First-principles data

Formula, Symmetry, System, Theory, Remark, Result, lab value
Ba2LaIrO6, C2/m, "+1% biaxial strain in the (001) plane, other dimensions held", CHGNet 0.3.0 (machine-learned potential), -, elastic strain energy 1.732 meV/atom; direction-averaged in-plane stress σ_ip (positive for tension) 1.998 GPa, -
Ni₉Pt₂Co, #164, +0.5% (0001) biaxial strain, DFT (r2SCAN), -, magnetic moment 0.82 μB per atom, -
quartz-type germanium oxide, -, -3% strain applied along the [0001] axis, PET-MAD-S 1.6 (machine-learned potential), -, average volume per atom 13.5 Å³ per atom, "unstrained GeO2 (P3121): volume = 13.54 Å³/atom (298 K, diffraction)"
PtMo₅Nb₆, #71, -, PET-OMat-S (machine-learned potential), without LO-TO splitting, highest Γ-point phonon frequency 242 1/cm, -
Sn₃CdO₄, #99, -, r²SCAN+rVV10, -, average volume per atom 16.8 Å³ per atom, -
famatinite-type In3GaAs4, I-42m, +3% uniaxial strain along [001], PET-OMat-S (machine-learned potential), -, elastic strain energy 4.112 meV/atom; uniaxial stress σ (positive in tension) 1.599 GPa, -
NbGdS₄, #15, -, DFT (PBEsol), -, volumetric mass density 4.967 g/cm³; average nearest-neighbour interatomic distance 2.440 Å; lattice parameter a 7.718 Å; b lattice parameter 13.33 Å; c 6.084 Å; cell angle beta (conventional cell) 126.1 deg, -
NiPd₅Ge₄, #6, "uniaxially strained by +1.5% along [100], zero transverse strain", DFT (PBEsol), -, electronic DOS in a window of about ±0.2 eV centered on the Fermi energy 0.218 states/eV per atom; elastic strain energy 1.911 meV/atom; uniaxial stress σ (positive in tension) 2.700 GPa, -
SnAl₂BaO₆, #123, -, LAK, -, average volume per atom 10.9 Å³ per atom, -
LuGaB2O6, R-3, -3% biaxial strain in the (0001) plane, DFT (r2SCAN), -, m_e* 0.58 m0, -
NiCuPTe2, Cmc21, -, DFT (r2SCAN), -, calculated bandgap energy 0.00 eV, -
yttrium pentaphosphide, #11, +1% strain applied along the [100] axis, DFT (r2SCAN), -, elastic strain energy 0.576 meV/atom; uniaxial stress σ (positive in tension) 0.967 GPa, -